crystal & space group & case & theory & remark & result & experiment \\
\hline
Sr2HfZrO6 & P21/c & +2.4% biaxial strain in the (001) plane & DFT (LDA) & - & effective mass of electrons 0.59 m_e & - \\
Bi3SbS6 & R3m & - & PBE+D3(BJ) & - & density ρ 6.254 g cm⁻³; ⟨d_NN⟩ 2.757 angstrom; cell parameter a 3.979 angstrom; c lattice constant 54.66 angstrom; avg. 1NN shell distance (S site) 2.829 angstrom & - \\
Ti2SiGe & P-6m2 & - & DFT-r2SCAN & doubtful & D(E) averaged from about 0.2 eV below to about 0.2 eV above E_F 0.329 states/eV per atom & - \\
MnFeSe2 & P-4m2 & - & DFT (LDA) & doubtful & volume per atom 17.1 Å³/atom & - \\
B3Ta3N8 & Pm & - & DFT (LDA) & doubtful: it includes the strain energy of another functional's geometry & formation energy -1.04 eV per atom & - \\
silver(I) tellurite & C2/m & - & DFT-PBEsol & - & volume per atom 18.3 Å³/atom & Ag2TeO3 (P21/c): volume = 15.13 Å³/atom (diffraction) \\
TiMoCSi & R3m & - & DFT-PBEsol & - & volume per atom 12.8 Å³/atom & - \\
Y2InGaS6 & P-6m2 & at 16 GPa & PET-OMAD-S (machine-learned potential) & - & volume per atom 20.0 Å³/atom & - \\
Ga2TeSe & P3m1 & +0.8% biaxial strain in the (0001) plane & PET-OMat-S+D3(BJ) (machine-learned potential) & - & strain energy 1.020 meV per atom; mean in-plane stress σ_∥ (positive = tensile) 0.742 GPa & - \\
Dy4V6Os7 & Im-3m & - & DFT-PBE & - & formation energy 0.04 eV per atom & - \\
IrPtSi2 & P21/m & +1.5% biaxial strain in the (001) plane & revTPSS & - & D(E) averaged from about 0.2 eV below to about 0.2 eV above E_F 0.144 states/eV per atom & - \\
LaBi2FeO6 & R3 & at 10 GPa & DFT-r2SCAN & - & net magnetic moment μ 0.50 μ_B/atom & - \\
GeBiSbTe4 & R-3m & +1% uniaxial strain along [1-100] & DFT (LDA) & - & hole effective mass m_h* harmonically averaged over directions 0.073 m_e & - \\
Cu3TeS3Cl & R3m & -2.4% biaxial strain in the (10-10) plane & DFT-PBE & doubtful & hole effective mass m_h* harmonically averaged over directions 1.025 m_e & - \\
GaB5N4P2 & Amm2 & - & HSE06@PBE & - & calculated bandgap energy 1.17 eV & - \\
GaAlBN3 & P3m1 & - & DFT-PBEsol & - & formation energy -0.80 eV per atom & - \\